Calculated properties

We ran hybrid DFT (HSE06) on MgZnS2 [P-4m2] and found that its volume is 21.4 Å³ per atom. We ran r2SCAN+U+rVV10 on Al2VO5 [Cmcm] and found that its volume is 10.0 Å³ per atom. We ran r2SCAN+rVV10 on In1 Ti2 Zn2 [P4/m, tetragonal] and found that its volume is 16.4 Å³ per atom. When C3 Hf1 Zr2 [P-3m1, trigonal] is calculated with r2SCAN+rVV10, the volume is 12.8 Å³ per atom. We ran DFT (r2SCAN) on Hf4 N6 Nd1 [Cmcm, orthorhombic] and found that its volume is 12.7 Å³ per atom. We ran DFT (r2SCAN) on Co1 Mg2 Sc2 [I4/mmm, tetragonal] and found that its volume is 20.2 Å³ per atom. When Al1 Mg1 Mn1 S4 [Imma, orthorhombic] is calculated with DFT (r2SCAN), the volume is 19.1 Å³ per atom. We ran r2SCAN+U on TeO3 [R-3c] (no spin) and found that its volume is 11.5 Å³ per atom. As measured, TeO3 (R-3c) has a volume of 11.27 Å³/atom (diffraction). We ran DFT (r2SCAN) on B1 Fe6 Ga2 [Fm-3m, cubic] and found that its volume is 11.8 Å³ per atom. We ran DFT (r2SCAN) on Ag2 Ba2 Te3 [C2/m, monoclinic] and found that its volume is 33.9 Å³ per atom. We ran DFT (r2SCAN) on K1 O8 P3 [Pnma, orthorhombic] and found that its volume is 15.4 Å³ per atom. When Cu6ZnAl3 [P21/m] is calculated with DFT (r2SCAN), the volume is 12.5 Å³ per atom. We ran DFT (r2SCAN) on B8 F32 Ga7 In1 [I-42m, tetragonal] and found that its volume is 15.6 Å³ per atom. When CsCl-type LuZn is calculated with DFT (r2SCAN), the volume is 20.7 Å³ per atom. Experiment gives it a volume of 21.27 Å³/atom (diffraction). We ran r2SCAN+rVV10 on Cu1 Sc1 Sr1 Te3 [Cmcm, orthorhombic] and found that its volume is 27.5 Å³ per atom. We ran DFT-PBEsol on Bi1 In1 O2 [P6₃/mmc, hexagonal] and found that its volume is 16.6 Å³ per atom. We ran DFT (LDA) on FeB-type TiSi [Pnma] and found that its volume is 14.2 Å³ per atom. When TaCo47Ga16 [Fmm2] is calculated with DFT (r2SCAN), the volume is 11.6 Å³ per atom. We ran DFT (r2SCAN) on Cu3SbSe4 [Pmn21] and found that its volume is 22.6 Å³ per atom. In experiments on Cu3SbSe4 (I-42m), the volume is 22.59 Å³/atom (diffraction). When Au1 In1 Sc1 [P-62c, hexagonal] is calculated with DFT (r2SCAN), the volume is 20.4 Å³ per atom. When paraelectric PbBi₂Nb₂O₉ is calculated with r2SCAN+rVV10, the volume is 13.4 Å³ per atom. As measured, it has a volume of 13.78 Å³/atom (diffraction). We ran DFT (r2SCAN) on K1 Na1 O7 S2 [P-1, triclinic] and found that its volume is 13.9 Å³ per atom. In the lab, it shows a volume of 14.00 Å³/atom (diffraction). We ran DFT (r2SCAN) on LaPd2Cu [Pnma] and found that its volume is 18.7 Å³ per atom. We ran DFT (r2SCAN) on Cd3 Se4 Te1 Zn2 [Imm2, orthorhombic] and found that its volume is 27.2 Å³ per atom. When Sr7PbMn4Sb4O24 [I-4] is calculated with DFT (r2SCAN), the volume is 12.5 Å³ per atom. We ran r2SCAN+rVV10 on Cu4 Zn5 [P4/mmm, tetragonal] and found that its volume is 12.8 Å³ per atom. When Ga3 Ge5 Ti4 [I-4m2, tetragonal] is calculated with DFT (r2SCAN), the volume is 15.9 Å³ per atom. When Lu2 O3 [Ia-3, cubic] is calculated with SCAN, the volume is 13.9 Å³ per atom. As measured, it has a volume of 14.04 Å³/atom (diffraction). When Al15 As4 Mn1 Sb12 [R3m, rhombohedral] is calculated with r2SCAN+rVV10, the volume is 27.5 Å³ per atom. We ran r2SCAN+U on Ba24Mn7SbO40 [Imm2] and found that its volume is 17.6 Å³ per atom. When Al4 Co1 Lu2 Si2 [I4/mmm, tetragonal] is calculated with DFT (r2SCAN), the volume is 17.1 Å³ per atom. We ran DFT (r2SCAN) on Cr1 Li1 O4 Ti1 [Imma, orthorhombic] and found that its volume is 10.2 Å³ per atom.